Calculated properties

r2SCAN+SOC predicts that SrMg2Pd [R3m] has a density of states within about 0.2 eV of the Fermi level of 0.570 states/eV per atom and a mean Fermi velocity of 6.112 10⁵ m/s.

HISS predicts that MoP [P-6m2] (-1% biaxial strain in the (11-20) plane) has a density of states within about 0.2 eV of the Fermi level of 0.270 states/eV per atom, a mean Fermi velocity of 8.286 10⁵ m/s, an energy relative to the unstrained cell of 5.061 meV/atom and a mean in-plane stress, positive in tension of -5.892 GPa.

r²SCAN gives Bi2O2Se [I4/mmm] (+1% uniaxial strain along [100], other dimensions held) an energy relative to the unstrained cell of 0.990 meV/atom and a uniaxial stress, positive in tension of 1.664 GPa.

DFT-LDA predicts that VInAsF6 [P3] (on the lattice of VInSbF6) has a largest spin moment on one atom of 2.988 μB.

GGA-PBEsol predicts that AlGaPBi [Cc] has a calculated smallest direct gap of 0.468 eV.

GGA-PBEsol predicts that CdSnZn2Te4 [C2/m] has a bulk modulus of 58 GPa.

r²SCAN gives tetragonal GeO2 (+3% shear strain between [001] and [100]) (remark: without LO-TO splitting) a highest zone-center phonon frequency of 854 cm⁻¹. As measured, unstrained GeO2 (rutile-type, P42/mnm) has a highest zone-centre phonon of 873 cm⁻¹ (300 K, micro-Raman spectroscopy).

r2SCANh gives ordered Hg0.4Zn0.6Se0.8Te0.2 [R3m] (at 2 GPa) a calculated smallest direct gap of 0.736 eV.

r²SCAN predicts that NaLiZnS2 [P3m1] has a density of 2.923 g/cm³, a mean distance to the nearest neighbour of 2.438 Å, a lattice constant a of 3.941 Å, a lattice constant c of 6.735 Å and a mean distance from the S site to its first shell of neighbours of 2.372 Å. Experimentally, NaLiZnS2 (P-3m1) has a density of 2.885 g/cm³ (calculated from X-ray cell).

r²SCAN gives MgLaY [I4mm] a volume of 32 Å³ per atom.

GGA-PBEsol gives CuAsS2 [Pnma] a lowest optical phonon at the zone centre (negative if imaginary) of 38.75 cm⁻¹.

PET-OMat-S (machine-learned potential) gives La2CrNiO6 [R-3] a bulk modulus of 154 GPa.

HISS+SOC gives BeLiVO4 [I-4] a calculated smallest direct gap of 6.130 eV.

optB88-vdW gives ordered TiSi0.5Ge1.5 [P3m1] a calculated band gap of 0.2 eV.

SCAN gives MgCdO2 [R3m] a volume of 14 Å³ per atom.

r²SCAN gives Ag3NbSe4 [P-43m] a volume of 30 Å³ per atom.

GGA-PBEsol gives Ba2EuCaMg2 [I4/mmm] (remark: not the ground state) a lattice constant a of 5.953 Å, a lattice constant c of 26.75 Å, a density of 3.611 g/cm³ and a mean distance to the nearest neighbour of 3.621 Å.

SevenNet-0 (machine-learned potential) gives Pb7Sn3 [C2/m] (on the lattice of In7Sn3) (remark: doubtful: it relaxed to a cell whose proportions differ from the given one's by over 8%) a lowest optical phonon at the zone centre (negative if imaginary) of 16.11 cm⁻¹.

r2SCAN-L gives Ti4C2AsP [P-6m2] (on the lattice of Ti4C2SbP) a density of states within about 0.2 eV of the Fermi level of 0.680 states/eV per atom.

GGA-PBEsol gives Rh2CuGa [Fm-3m] a density of states within about 0.2 eV of the Fermi level of 0.992 states/eV per atom, a mean Fermi velocity of 3.474 10⁵ m/s, a shear modulus (Hill average) of 83.88 GPa, a Young's modulus (Hill average) of 223.3 GPa, an elastic constant C11 of 281.0 GPa and an elastic constant C12 of 190.4 GPa.

GGA-PBEsol gives ordered CaZn0.5Cd0.5Si [C2/m] a bulk modulus of 54 GPa.

DFT-LDA gives InGe2NbO8 [I-4m2] a formation energy of -2.2 eV per atom.

MVS predicts that CsCl-type CoSi [Pm-3m] (-2.25% biaxial strain in the (001) plane) has a density of states within about 0.2 eV of the Fermi level of 0.487 states/eV per atom, a mean Fermi velocity of 3.208 10⁵ m/s, a spin polarisation near the Fermi level of -52.57 % and a largest spin moment on one atom of 0.737 μB.

r²SCAN gives CdSnO3 [R3c] a hole mass (harmonic mean over directions) of 2.172 m_e and a highest zone-centre vibration of the computed cell of 711.7 cm⁻¹.

GGA-PBEsol gives LaBiIn2O6 [Imm2] a volume of 14 Å³ per atom.

optB88-vdW gives AlB2N3 [Imm2] (+2% biaxial strain in the (010) plane) a volume of 8 Å³ per atom.

PET-OMat-S (machine-learned potential) gives ordered Hf0.5Ti0.5NiW [Imm2] a shear modulus (Hill average) of 64.93 GPa, a Young's modulus (Hill average) of 174.3 GPa, a highest zone-centre vibration of the computed cell of 296.2 cm⁻¹, a Poisson's ratio (Hill average) of 0.342, a longitudinal speed of sound in a polycrystal of 4.633 km/s and a transverse speed of sound in a polycrystal of 2.269 km/s.

GGA-PBEsol predicts that Y2NS [R3m] has an elastic Debye temperature of 498.2 K.

WC predicts that Sr2AuCuAs2 [P-6m2] has a formation energy of -0.9 eV per atom.

vdW-DF-cx predicts that IrPt2Cu [Pmmm] (remark: without LO-TO splitting) has a highest zone-center phonon frequency of 200 cm⁻¹.

GGA-PBEsol gives Cu2ZrTe3 [C2/m] a volume of 24 Å³ per atom.

r²SCAN gives NbNi2Mg [P4/mmm] a resistivity times mean free path, ρλ (in the basal plane) of 11.55 10⁻¹⁶ Ω m² and a resistivity times mean free path, ρλ (along c) of 15.54 10⁻¹⁶ Ω m².